First-principles data

| Compound | Symmetry | System | Functional | V/N [Å3/atom] | observed |
|---|---|---|---|---|---|
| cobalt aluminide | R$\bar{3}$m | spins alternating (11-20) planes | PBE | 12.2 | - |
| MgAl2 | P-3m1 | - | PBEsol | 18.1 | - |
| NaYAsBr | R3m | - | PET-OMAD-S (machine-learned potential) | 26.5 | - |
| δ′-NbN | P63/mmc | started as NiAs type | LDA | 10.7 | volume = 10.55 Å³/atom (diffraction) |
| NbPI | P$\bar{6}$m2 | at 2 GPa | LDA | 20.9 | - |
| HfZr4CN4 | Imm2 | - | PET-MAD-S 1.6 (machine-learned potential) | 12.3 | - |
| Ba4Cu2O3Se3 | Cm | - | PBE | 24.3 | - |
| ZnSbAsO | P4/nmm | at 3 GPa | LDA | 16.0 | - |
| ruthenium aluminide | R$\bar{3}$m | - | r²SCAN | 13.9 | RuAl (Pm-3m): volume = 13.39 Å³/atom (diffraction) |
| PtPd3CuAl3 | P4mm | -3.6% biaxial strain in the (100) plane | PBE | 14.3 | - |
| ZrTa$_2$C$_3$ | Immm | - | r²SCAN | 11.7 | - |
| InAl$_3$O$_6$ | Cm | +2.4% biaxial strain in the (010) plane | r²SCAN | 10.9 | - |
| wurtzite aluminium phosphide | - | +2% uniaxial strain along [1-100] | GFN1-xTB (tight binding) | 21.7 | - |
| GeSi2O6 | C222 | -1.2% biaxial strain in the (001) plane | rigid-ion Morse (force field) | 14.7 | - |
| Ba$_2$ZrTiO$_6$ | P4mm | - | MACE-MPA-0 (machine-learned potential) | 14.5 | - |
| In$_4$Al$_2$P$_3$Sb$_3$ | P3m1 | +1.5% uniaxial strain along [0001] | r²SCAN | 28.7 | - |
| MoNbSe$_4$ | P$\bar{6}$m2 | at 4 GPa | GFN1-xTB (tight binding) | 17.6 | - |
| Zr$_2$GeSiO$_8$ | Pmmm | - | MACE-MPA-0 (machine-learned potential) | 11.2 | - |
| Pb2SbI | P3m1 | - | PBEsol | 41.4 | - |
| Ge$_7$S$_3$Se$_4$ | R3m | R3m order with 14% unlike pairs | PBE | 22.8 | - |
| Sb2O | Cmce | at 6 GPa | PET-OMat-S (machine-learned potential) | 21.4 | - |
| In$_2$GaAlP$_2$As$_2$ | P1 | - | PBE | 24.9 | - |
| zinc blende ZnSe | F$\bar{4}$3m | +1.5% biaxial strain in the (001) plane | PBE | 24.4 | unstrained ZnSe (F-43m): volume = 22.55 Å³/atom (diffraction) |
| 4H-zinc sulphide | - | -1.6% biaxial strain in the (0001) plane | PBEsol | 18.8 | unstrained ZnS (4-layer polytype, P63mc): volume = 19.81 Å³/atom (diffraction) |